How well do first-principles methods describe YbCu2Mo3O12 (P21/m)?

Volume. Calculations give 13.48 Å³/atom with r2SCAN+U. Measurements give 13.51 Å³/atom (diffraction).